Calculated properties

Bi3S3O2 in I4/mmm (under an applied pressure of 1 GPa) was studied in r2SCAN+D3(BJ), where its volume equals 20 Å³/atom. When Bi3S3O2 (I4/mmm) at ambient pressure is measured, the volume is 20.31 Å³/atom (diffraction).